When MgS (Fm-3m) is measured, the volume is 17.61 Å³/atom (diffraction). r2SCAN gives zincblende MgS a volume of 22.6 Å³/atom. PET-OMat-S (machine-learned potential) gives In2Al3As3Bi2 (Imm2) a shear modulus (Hill average) of 22.56 GPa, a Young's modulus (Hill average) of 58.29 GPa, a Poisson's ratio (Hill average) of 0.292, a longitudinal speed of sound in a polycrystal of 3.788 km/s, a transverse speed of sound in a polycrystal of 2.053 km/s and an elastic Debye temperature of 220.5 K.